With DFT-PBE, we obtain for tetragonal Mn6Si2Sr3 (space group I-42m, #121) a volume of 19.5 Å³ per atom.
Calculations on cubic CSi7 (space group P-43m, #215) with DFT (r2SCAN) yield a volume of 17.3 Å³ per atom.
Calculations on TaVO5 (space group Pm) (at 1.5 GPa) with PET-MAD-S 1.6 (machine-learned potential) yield a volume of 12.2 Å³ per atom. In experiments on TaVO5 (Pnma) at ambient pressure, the volume is 16.19 Å³/atom (diffraction).
With SevenNet-l3i5+D3(BJ) (machine-learned potential), we obtain for ScInN2 (space group C2/m) (-0.8% uniaxial strain along [001]) a volume of 12.0 Å³ per atom.
Calculations on trigonal CdSSeZn (space group P3m1, #156) (at a pressure of 4 GPa) with DFT-PBEsol yield a volume of 22.0 Å³ per atom.
Calculations on L10 PdPt with DFT (r2SCAN) yield a volume of 15.1 Å³ per atom.
With DFT-PBE, we obtain for rhombohedral Cd2S4TeZn3 (space group R3m, #160) a volume of 24.2 Å³ per atom.
Calculations on hexagonal S6SnTa3 (space group P63/mcm, #193) with DFT-PBE yield a volume of 21.5 Å³ per atom.
With DFT-PBEsol, we obtain for trigonal BInNSb (space group P3m1, #156) (ε_biax = +1.2% in the (0001) plane) a volume of 17.5 Å³ per atom.
With DFT-PBE, we obtain for tetragonal HfS8TiZr2 (space group P-42m, #111) a volume of 20.1 Å³ per atom.
Calculations on Ta2TiN3 (space group P-6) with DFT-PBEsol yield a volume of 10.9 Å³ per atom.
With rVV10, we obtain for Ga2SbI (space group P3m1) a volume of 35.6 Å³ per atom.
Calculations on tetragonal BaTiO3 (space group P4mm) (-1% biaxial strain in the (100) plane) with MACE-MPA-0 (machine-learned potential) yield a volume of 13.3 Å³ per atom. As measured, unstrained BaTiO3 (P4mm) has a volume of 12.86 Å³/atom (diffraction).
With SevenNet-l3i5 (machine-learned potential), we obtain for MnFe2Pd4Ni5 (space group Pmm2) a volume of 12.7 Å³ per atom.
With PBE+D4, we obtain for trigonal As2Ga3P (space group P3m1, #156) a volume of 22.0 Å³ per atom.
With SevenNet-0 (machine-learned potential), we obtain for orthorhombic AuCuNa2O4 (space group Amm2, #38) a volume of 14.9 Å³ per atom.